DFT results

formula; symmetry; system; method; remark; maximum zone-center phonon frequency (no LO-TO splitting) [cm⁻¹]; measured
YTlSe2; #166; -; r2SCAN; without LO-TO splitting; 198; -
Mo2Ti3Mn; R-3m; on the lattice of Ta2Ti3Mn; r2SCAN; without LO-TO splitting; 391; -
Sc2LaAl9; #166; -; PET-OMat-S (machine-learned potential); without LO-TO splitting; 422; -
InGa3NP2As; Pmm2; +3% biaxial strain in the (001) plane, other dimensions held; r2SCAN; without LO-TO splitting; 523; -
B2Al4AsSb5; #156; +4.5% shear, axes [0001] and [1-100]; PBEsol; without LO-TO splitting; 539; -
Mg2GeO4; Imma; +2% uniaxial strain along [001]; PBEsol; without LO-TO splitting; 768; unstrained Mg2GeO4 (Fd-3m): highest zone-centre phonon 777 cm⁻¹ (powder, Raman)
La2W4SiGe3C2; #107; -1.6% strain applied along the [110] axis; PET-MAD-S 1.6 (machine-learned potential); without LO-TO splitting; 822; -
epsilon-TaN; #189; under 8 GPa; PET-MAD-S 1.6 (machine-learned potential); without LO-TO splitting; 744; -
Sn2InN; R3m; -; MACE-MPA-0 (machine-learned potential); without LO-TO splitting; 427; -
Al2Se2Te; #109; under 2 GPa; r2SCAN; without LO-TO splitting; 446; -
MgZn4SeTe4; Imm2; -2.4% uniaxial strain along [001]; PBEsol; without LO-TO splitting; 300; -
MoPt3Zn2; P4/mmm; -; PBEsol; without LO-TO splitting; 234; -
AgBF4; #63; -; PET-MAD-S 1.6 (machine-learned potential); without LO-TO splitting; 1050; -
HfSn3S6Te2; #156; -; r²SCAN+D3(BJ); without LO-TO splitting; 342; -
Li4RaSb2; #166; +0.5% equibiaxial strain in (0001); r2SCAN; without LO-TO splitting; 351; -
β-TiCu3; -; -0.5% strain applied along the [100] axis; r2SCAN; without LO-TO splitting; 276; -
La2Se3; #15; -; r2SCAN; without LO-TO splitting; 184; -
Ag2Ga2GeO6; #12; under 3 GPa; PBEsol; without LO-TO splitting; 666; -
Na2AgAsS4; I-4; -; r²SCAN+D3(BJ); without LO-TO splitting; 405; -
Na2Pd3O4; #71; +2% strain applied along the [001] axis; r2SCAN; without LO-TO splitting; 575; -
TaNb3CN3; #99; -; PET-OMat-S (machine-learned potential); without LO-TO splitting; 588; -
TiRhAl; P63/mmc; -; r2SCAN; without LO-TO splitting; 336; -
HgBe3S3Se; R3m; +1% uniaxial strain along [11-20]; r2SCAN; without LO-TO splitting; 645; -
ZnSi; R-3m; -; HSE06; "doubtful: it relaxed to a cell whose proportions differ from the given one's by over 8%; without LO-TO splitting"; 251; -
Pt4Ag; #166; -; EAM (force field); without LO-TO splitting; 166; -
Ga4Pb; #87; -; optB88-vdW; "doubtful: the pseudopotential, basis or grid may have caused an error; without LO-TO splitting"; 166; -
NbMo2; #63; under 2 GPa; HSE06; without LO-TO splitting; 275; -
RaHfO3; #221; -; PBEsol; without LO-TO splitting; 480; -
LaAgF4; #123; -; PBEsol; without LO-TO splitting; 373; -
ZrPb2CGe2; #119; -; SevenNet-0 (machine-learned potential); "doubtful: it relaxed to a cell whose proportions differ from the given one's by over 8%; without LO-TO splitting"; 439; -
TiNb2CN2; I4/mmm; -; PBEsol; without LO-TO splitting; 722; -
Hf5Mo; Cmmm; -; r2SCAN; without LO-TO splitting; 194; -